* Ru3Ir in Pmm2, #25: DFT-r2SCAN (remark: doubtful) mean magnitude of the group velocity on the Fermi surface 5.641 10⁵ m/s
* NaSnN in P63mc, #186: rev-vdW-DF2 lowest zone-center optical phonon frequency (negative if imaginary) 36.87 1/cm
* Ge2SiC in Pmm2, #25, +3% (001) biaxial strain, out-of-plane dimension fixed: WC electronic DOS in a window of about ±0.2 eV centered on the Fermi energy 0.224 states/eV per atom, mean magnitude of the group velocity on the Fermi surface 8.679 10⁵ m/s
* Li in Im-3m, #229: rev-vdW-DF2 mean atomic volume 20.4 Å³/atom; vs lab value: volume = 21.05 Å³/atom (20 K, diffraction)
* MgY2Rh2 in Immm, #71, external pressure of 1.5 GPa: DFT-HSE06 electronic DOS in a window of about ±0.2 eV centered on the Fermi energy 0.410 states/eV per atom
* Mg2HgZnS4 in R3m, #160: DFT-PBEsol electron effective mass m* 0.16 m_0
* InAl3As4 in R3m, #160: DFT-r2SCAN (remark: doubtful) κL along the c axis at 300 K 13.85 W/(m·K)
* SrLi2S2 in P-3m1, #164: DFT (LDA) lowest zone-center optical phonon frequency (negative if imaginary) 164.1 1/cm
* CaAgP in P63/mmc, #194: MACE-MPA-0 (machine-learned potential) ΔEf -0.73 eV/atom
* Mo3Si4C7 in R3m, #160: DFT-PBEsol mean atomic volume 11.3 Å³/atom
* MoSnS2Se2 in P-6m2, #187: r2SCAN+D3(BJ) electronic DOS in a window of about ±0.2 eV centered on the Fermi energy 0.293 states/eV per atom
* Sn2ZnO2Cl2 in C2/m, #12: rVV10 electron effective mass m* 0.44 m_0
* HfZrMoNi in P4mm, #99: DFT-r2SCAN lowest zone-center optical phonon frequency (negative if imaginary) 78.39 1/cm
* Nb2PtSi2 in Immm, #71: MACE-MPA-0 (machine-learned potential) polycrystalline shear modulus in the Voigt-Reuss-Hill approximation 98.84 GPa, E_VRH 262.1 GPa, Poisson's ratio (Voigt–Reuss–Hill average) 0.326, polycrystalline P-wave velocity 6.328 km/s, transverse sound velocity vt of the polycrystalline aggregate 3.216 km/s, θD from elastic constants 433.3 K
* Fe5Al2 in R-3m, #166: DFT-HSE06 computed electronic band gap 0.00 eV
* CdY2ScN in P4/mmm, #123: DFT-r2SCAN ρ 5.557 g/cc, average distance from each atom to its closest neighbor 2.516 angstrom, unit-cell parameter a 4.842 angstrom, lattice parameter c 4.451 angstrom, mean distance d_avg of the 12 nearest atoms from the Cd site 3.333 angstrom
* BSi2As in I-42d, #122, +1% isotropic strain within the (100) plane: DFT-HSE06 lowest zone-center optical phonon frequency (negative if imaginary) 158.1 1/cm
* Sc4S3O3 in C2: DFT-PBEsol (remark: without LO-TO splitting) highest Γ-point phonon frequency 589 1/cm
* MgPb2ZnSe4 in P-42m: PET-OMat-S (machine-learned potential) lowest zone-center optical phonon frequency (negative if imaginary) 34.07 1/cm
* Ti3Mo2Pd in P4/mmm, #123: r2SCAN-L electronic DOS in a window of about ±0.2 eV centered on the Fermi energy 1.062 states/eV per atom
* ScAl2N3 in I-4m2: WC computed smallest direct gap 2.334 eV
* Sn2Si3 in Imm2: PET-OMAD-S (machine-learned potential) mean atomic volume 25.3 Å³/atom
* Ti3MoSi2 in P-3m1, #164, using the Ti3MoAl2 cell parameters: HISS computed electronic band gap 0.00 eV
* TaNbV2N4 in Pmm2, #25: HSE12s electronic DOS in a window of about ±0.2 eV centered on the Fermi energy 0.038 states/eV per atom
* Ba2CdTeO6 in R-3, +3.6% biaxial strain in the (0001) plane, other dimensions held: TASK computed electronic band gap 2.09 eV; vs lab value: unstrained Ba2CdTeO6 (I4/m): band gap = 3.3 eV (powder, diffuse reflectance)
* Au2ZnCl4 in I-42m: HISS+SOC mean atomic volume 28.0 Å³/atom
* BaRhCoP2 in I-4m2, #119: PBEsol+DMFT long-time d-shell moment in the paramagnet (maximum over sites) 0.296 Bohr magnetons, largest instantaneous d-shell moment m_inst 1.431 Bohr magnetons, quasiparticle mass renormalisation 1.276
* Na5Sn2 in R-3m, #166: DFT-r2SCAN computed electronic band gap 0.00 eV
* Au3Pd2 in I4/mmm, #139: EAM (force field) (remark: without LO-TO splitting) highest Γ-point phonon frequency 159 1/cm
* CaInLaGa in F-43m, #216: DFT-r2SCAN electronic DOS in a window of about ±0.2 eV centered on the Fermi energy 0.639 states/eV per atom, mean magnitude of the group velocity on the Fermi surface 5.608 10⁵ m/s, unscreened plasma energy averaged over polarisation directions 4.725 eV, mean ρ0 × λ over crystal directions 14.47 10⁻¹⁶ Ω m²
* LaInSe3 in Pnma: DFT-r2SCAN computed smallest direct gap 1.276 eV
* Zr2Ni4ZnAl in P-3m1, #164: PET-OMat-S (machine-learned potential) lowest zone-center optical phonon frequency (negative if imaginary) 108.1 1/cm